Computed values

## monoclinic K2Se5 in C2/m, #12
HSE06 results
a: 10.62 angstrom
b-axis lattice constant: 8.394 angstrom
length of lattice vector c: 5.129 angstrom
density: 3.779 g/cm^3
mean nearest-neighbor separation: 2.683 angstrom
conventional unit-cell parameter β: 114.7 deg

## monoclinic ordered HfZr0.25Ti0.75O in Cm, #8, (010) biaxial strain, ε = -0.8%
r2SCAN results
a: 10.02 angstrom
b-axis lattice constant: 6.289 angstrom
length of lattice vector c: 7.316 angstrom
density: 9.970 g/cm^3
mean nearest-neighbor separation: 2.202 angstrom
minimum first-shell coordination distance d_min of O: 2.142 angstrom

## cubic Ba4SO3 in P-43m, #215
r2SCAN results
a: 6.171 angstrom
density: 4.448 g/cm^3
mean nearest-neighbor separation: 2.639 angstrom

## trigonal Ba3ScFe2O9 in P-3m1, #164
r2SCAN results
a: 5.641 angstrom
length of lattice vector c: 6.912 angstrom
density: 6.213 g/cm^3
mean nearest-neighbor separation: 2.100 angstrom

## monoclinic Ag2Ni2TeO6 in C2/m, #12
PBEsol results
a: 5.259 angstrom
b-axis lattice constant: 9.013 angstrom
length of lattice vector c: 5.840 angstrom
density: 6.838 g/cm^3
mean nearest-neighbor separation: 2.055 angstrom
conventional unit-cell parameter β: 102.4 deg

## orthorhombic ordered Hf0.75Zr0.25O2 in Cmmm, #65
r2SCAN results
a: 7.165 angstrom
b-axis lattice constant: 10.13 angstrom
length of lattice vector c: 3.582 angstrom
density: 9.638 g/cm^3
mean nearest-neighbor separation: 2.190 angstrom

## C5FeO5 in C2/c
HSE06+D3 results
a: 11.72 angstrom
b-axis lattice constant: 6.750 angstrom
length of lattice vector c: 9.303 angstrom
density: 1.860 g/cm^3
mean nearest-neighbor separation: 1.202 angstrom
conventional unit-cell parameter β: 108.1 deg
experiment: a = 11.71, b = 6.8, c = 9.28 Å (X-ray diffraction, on the paper's own axes)

## triclinic SrCaPd2CuGe3 in P1, #1, uniaxial strain ε = -1% along [001]
r2SCAN results
a: 6.158 angstrom
b-axis lattice constant: 6.162 angstrom
length of lattice vector c: 8.769 angstrom
density: 6.409 g/cm^3
mean nearest-neighbor separation: 2.627 angstrom
minimum first-shell coordination distance d_min of Cu: 2.385 angstrom